Computed values

optB88-vdW gives LiPd2Sn in Fm-3m a formation energy of -0.65 eV/atom.

PBEsol gives TaScMg2 in Pmm2, orthorhombic ((001)-plane biaxial strain: +0.8%) a volume of 20.3 Å³/atom.

PET-OMat-S (machine-learned potential) predicts that β-quartz germanium oxide has a lowest optical phonon at the zone centre (negative if imaginary) of -148.0 cm⁻¹.

GFN1-xTB (tight binding) gives HfSi6C7 in R3m, rhombohedral an electron effective mass of 3.56 m_e.

r²SCAN predicts that L10 MnPt ((110)-plane biaxial strain: +1%) (remark: not the ground state) has a density of states within about 0.2 eV of the Fermi level of 0.266 states/eV per atom, a mean Fermi velocity of 9.206 10⁵ m/s, a spin polarisation near the Fermi level of -8.85 % and a largest spin moment on one atom of 4.024 μB. As measured, unstrained MnPt (P4/mmm) has an ordered moment of 4.3 μB (for Mn, neutron diffraction).

PBEsol predicts that Rb2PdC2 in P-3m1 (on the lattice of K2PdC2) has a calculated band gap of 1.66 eV. In the lab, Rb2PdC2 (P-3m1) shows an optical gap of 2.77 eV (at the absorption edge's inflection point, at an unstated temperature, by diffuse reflectance, on a powder).

PBE predicts that HCdOCl in P63mc (-1.2% uniaxial strain along [11-20]) has a lattice constant a of 3.733 Å, a lattice constant c of 10.73 Å, a density of 4.264 g/cm³, a mean distance to the nearest neighbour of 1.746 Å, a shortest distance from Cl to its first shell of neighbours of 2.721 Å and a longest distance from Cl to its first shell of neighbours of 2.841 Å. When unstrained HCdOCl (CdI2 type, P63mc) is measured, a = 3.66, c = 10.27 Å.

LDA predicts that Sb2Se2Te in R-3m, rhombohedral ((0001)-plane biaxial strain: +2%) has a volume of 27.5 Å³/atom. In the lab, unstrained Sb2Se2Te (R3m) shows a volume of 28.79 Å³/atom (diffraction).